First-principles data

According to HSE06 hybrid DFT, a 2D sheet of chromic phosphate (CrPO4) has a largest spin moment on one atom of 2.512 μB.

At the mBJ level, ordered ZnS0.8Se0.2 [No. 119] (+2.4% (001) biaxial strain, out-of-plane dimension fixed) shows a mean electron mass of 0.25 electron masses.

At the r²SCAN+rVV10 level, a 2D sheet of Sn2GeMgO4 shows a mean electron mass of 1.49 electron masses.

According to r2SCAN meta-GGA, WCu5 [No. 182] has a density of states within about 0.4 eV of the Fermi level of 0.609 states/eV per atom.

At the DFT (PBE) level, ordered Mg0.5Zn0.5F2 [No. 141] (remark: doubtful) shows a hole mass (harmonic mean over directions) of 2.442 m_e.

According to DFT-LDA, NbSTe [No. 187] (lattice parameters set to TiSTe values) has a density of states within about 0.2 eV of the Fermi level of 1.125 states/eV per atom.

According to PET-MAD-S 1.6 (machine-learned potential), lanthanum aluminum oxide (LaAlO3) [No. 140] (+3% axial strain in the [001] direction) has an energy relative to the unstrained cell of 6.855 meV/atom and a uniaxial stress, positive in tension of 6.623 GPa.

At the r2SCAN meta-GGA level, Ba2CdGe2O7 [No. 113] (lattice parameters set to Ba2ZnGe2O7 values) (remark: doubtful) shows a hole mass (harmonic mean over directions) of 1.581 m_e.

At the DFT (PBE) level, Ba2OI2 [Ibam] (-2.25% biaxial strain in the (001) plane, other dimensions held) shows a mean distance to the nearest neighbour of 2.931 Å, a shortest distance from Ba to its first shell of neighbours of 2.530 Å and a longest distance from Ba to its first shell of neighbours of 2.530 Å.

At the DFT (PBE) level, MoGeSi [No. 107] (biaxially strained by +1% in the (001) plane) (remark: doubtful) shows a density of states within about 0.2 eV of the Fermi level of 0.129 states/eV per atom.

According to DFT (PBEsol), NbSi2CGe2 [P3m1] (remark: doubtful) has a density of states within about 0.2 eV of the Fermi level of 0.386 states/eV per atom.

At the r2SCAN meta-GGA level, Sc2In [No. 194] (biaxially strained by -2.4% in the (10-10) plane) shows a density of states within about 0.2 eV of the Fermi level of 1.253 states/eV per atom, an energy relative to the unstrained cell of 11.25 meV/atom and a mean in-plane stress, positive in tension of -3.389 GPa.

According to DFT-LDA, B1 yttrium mononitride (-1.5% axial strain in the [110] direction) has a volume of 13.8 Å³ per atom. Measurements on unstrained YN (Fm-3m) find a volume of 14.65 Å³/atom (diffraction).

At the PBE+D3(BJ) level, HfSSe [No. 160] (remark: doubtful: the gap is so narrow that the bands may be crossed or inverted) shows a calculated band gap of 0.11 eV.

At the DFT (PBE) level, ordered Hg0.25Zn0.75S0.75Se0.25 [No. 156] (remark: without LO-TO splitting) shows a top optical phonon of 317 cm⁻¹.

At the PET-OMat-S (machine-learned potential) level, MoIrSiGe [Pmm2] shows a volume of 14.3 Å³ per atom.

At the PBE+D3(BJ) level, InGa7Te3Se5 [P3m1] (+2.25% shear strain between [11-20] and [0001]) shows a mean distance to the nearest neighbour of 2.530 Å, a shortest distance from In to its first shell of neighbours of 2.618 Å and a longest distance from In to its first shell of neighbours of 2.636 Å.

At the PBE+D3(BJ) level, BiSbSeTe2 [Cm] shows a volume of 31.1 Å³ per atom.

At the r2SCAN meta-GGA level, InPbO2 [No. 123] shows a volume of 16.4 Å³ per atom.

According to r²SCAN+SOC, PaIr3 [Pm-3m] (-1.2% biaxial strain in the (001) plane) has a density of states within about 0.2 eV of the Fermi level of 0.426 states/eV per atom, a mean Fermi velocity of 6.362 10⁵ m/s, an energy relative to the unstrained cell of 7.259 meV/atom and a mean in-plane stress, positive in tension of -5.926 GPa.

According to SCAN, zinc(II) oxide (ZnO) [No. 216] (biaxially strained by -4.5% in the (110) plane) (remark: without LO-TO splitting) has a top optical phonon of 438 cm⁻¹. In the lab, ZnO (P63mc) shows a highest zone-centre phonon of 552 cm⁻¹ (the silent B1 mode, at 10 K, by inelastic neutron scattering, on a single crystal).

At the PET-MAD-S 1.6 (machine-learned potential) level, Ti2VMoN4 [Cm] shows a lowest optical phonon at the zone centre (negative if imaginary) of 166.3 cm⁻¹.

According to LDA (VWN), NbReS2Se2 [R3m] (remark: doubtful: the average over energy may be far from the value at the Fermi level itself, and can even change the other way) has a density of states within about 0.2 eV of the Fermi level of 0.665 states/eV per atom.

According to r2SCAN meta-GGA, InGa2As2Sb [No. 119] (+3.6% [110]/[001] shear strain) (remark: without LO-TO splitting) has a top optical phonon of 243 cm⁻¹.